Simulation summary

At the GGA-PBEsol level, Co substituting for Ni (next to 4 Ni and 8 Zn) in Ni5AuZn6 (Pmmm) (1 in 10) shows a lattice parameter a of 3.336 Å, a lattice constant b of 5.386 Å, a c-axis lattice parameter of 8.082 Å, an average of the 12 shortest interatomic distances from the doping site of 2.547 Å and a change in cell volume per atom of -0.126 %.
At the GGA-PBEsol level, O substituting for N (site 2 of 6) in TaWN2 (Pmm2) (16.7% O) shows a lattice parameter a of 2.899 Å, a lattice constant b of 2.871 Å, a c-axis lattice parameter of 15.02 Å, an average of the 6 shortest interatomic distances from the doping site of 2.256 Å and a change in cell volume per atom of 0.734 %.
At the GGA-PBEsol level, Cd at the In position (Cd_In) (site 1 of 2) in ZnIn2Se4 (zinc indium selenide) (I-4) (doped with 25% cadmium and biaxially strained by +0.75% in the (001) plane) shows a lattice parameter a of 5.718 Å, a c-axis lattice parameter of 11.23 Å, an average of the 4 shortest interatomic distances from the doping site of 2.620 Å and a change in cell volume per atom of -1.547 %.
Measurements on PtAs2 (sperrylite, Pa-3) find a density of 10.6 g/cm³ (natural mineral). According to GGA-PBEsol, PtAs2 (platinum diarsenide) (C2/m) has a lattice parameter a of 10.91 Å, a lattice constant b of 3.613 Å, a c-axis lattice parameter of 5.702 Å, a mass density of 10.52 g/cm^3, an average nearest-neighbor distance of 2.526 Å and a lattice angle β of the conventional cell of 104.3 °.
According to r²SCAN, Sc2GaAlO6 (R3) has a lattice parameter a of 5.097 Å and a c-axis lattice parameter of 13.77 Å.
According to GGA-PBEsol, YScGaN3 (P3m1) has a lattice parameter a of 3.231 Å and a c-axis lattice parameter of 7.685 Å.
According to GGA-PBE, Ga3PSb2 (P3m1) has a lattice parameter a of 4.218 Å and a c-axis lattice parameter of 20.91 Å.
According to GGA-PBE, Mn2AlSb (P21) has a lattice parameter a of 4.938 Å, a lattice constant b of 4.992 Å, a c-axis lattice parameter of 4.944 Å, a mass density of 7.048 g/cm^3, an average nearest-neighbor distance of 2.535 Å and a lattice angle β of the conventional cell of 90.59 °.
According to GGA-PBE, Ta7NbC8 (C2/m) has a lattice parameter a of 20.77 Å, a lattice constant b of 3.163 Å and a c-axis lattice parameter of 5.483 Å.
At the GGA-PBE level, a (100)-oriented film of MoPt (~11 Å thick ({0001} of the parent hexagonal lattice)) shows a lattice parameter a of 2.746 Å, a lattice constant b of 4.962 Å, an average nearest-neighbor distance of 2.698 Å and a z_max − z_min of the atomic positions of 8.952 Å.
At the DFT-LDA level, Ga at the Al position (Ga_Al) in Ta3AlC2 (P63/mmc) (1-in-8 replacement) shows a lattice parameter a of 3.065 Å, a c-axis lattice parameter of 18.98 Å, an average of the 12 shortest interatomic distances from the doping site of 2.938 Å and a change in cell volume per atom of -0.112 %.
According to GGA-PBE, CaEu (P-6m2) has a lattice parameter a of 3.885 Å, a c-axis lattice parameter of 6.466 Å, a mass density of 3.773 g/cm^3, an average nearest-neighbor distance of 3.885 Å and a closest atom–atom distance of 3.885 Å.
At the GGA-PBE level, Ga at the Ge position (Ga_Ge) (site 1 of 3) in Ge4SeS3 (Cm) (1-in-16 replacement) shows a lattice parameter a of 11.54 Å, a lattice constant b of 7.588 Å, a c-axis lattice parameter of 4.246 Å, an average of the 6 shortest interatomic distances from the doping site of 2.850 Å and a change in cell volume per atom of 6.527 %.
Experiment gives EuCuO2 (R-3m) a = 3.632, c = 17.074 Å (powder XRD). At the GGA-PBE level, delafossite EuCuO2 shows a lattice parameter a of 3.695 Å, a c-axis lattice parameter of 17.11 Å, a mass density of 6.094 g/cm^3, an average nearest-neighbor distance of 1.949 Å and a closest atom–atom distance of 1.807 Å.
According to GGA-PBEsol, TiVSiGe (Pm) ((010) biaxial strain ε_∥ = -0.8%, ordered-cell indexing) has a lattice parameter a of 2.778 Å, a lattice constant b of 3.699 Å and a c-axis lattice parameter of 5.601 Å.
According to GGA-PBE, C substituting for N (next to 6 In) in ScInYN3 (P-3m1) (5.56% C) has a lattice parameter a of 3.348 Å, a c-axis lattice parameter of 16.26 Å, an average of the 6 shortest interatomic distances from the doping site of 2.376 Å and a change in cell volume per atom of 0.592 %.